First-principles data

## ZrTi2SnS8 (space group P2, monoclinic), on the lattice of ZrTi2SnSe8
HSE06+D3(BJ) results
calculated bandgap energy: 0.89 eV

## YCuSi (space group P4/nmm, tetragonal), at 6 GPa
PET-OMat-S (machine-learned potential) results
volume per atom: 17.4 Å³ per atom
experiment: YCuSi (P63/mmc) at ambient pressure: volume = 18.49 Å³/atom (diffraction)

## W4Cr9 (space group R-3m, rhombohedral), -1.6% biaxial strain in the (0001) plane
r2SCAN results
lattice strain perpendicular to the (0001) planes: 1.294 %

## weberite Na2NiCrF7
r2SCAN results
calculated bandgap energy: 2.99 eV

## BiSbOS2 (space group P4/nmm, tetragonal)
MACE-MPA-0+D3(BJ) (machine-learned potential) results
volume per atom: 20.8 Å³ per atom

## PtCuF6 (space group R-3, rhombohedral), at 4 GPa
r2SCAN results
volume per atom: 11.3 Å³ per atom
experiment: PtCuF6 (P-1) at ambient pressure: volume = 12.28 Å³/atom (diffraction)

## 21H-carborundum, -2% biaxial strain in the (0001) plane
r2SCAN+D3(BJ) results
effective mass of electrons: 0.50 m_e
experiment: unstrained SiC (alpha, wurtzite, P63mc): electron mass = 0.6 m_e (300 K)

## ZnGa3AsTe4 (space group P1, triclinic)
PET-OMAD-S (machine-learned potential) results
remark: without LO-TO splitting
maximum zone-center phonon frequency (no LO-TO splitting): 253 1/cm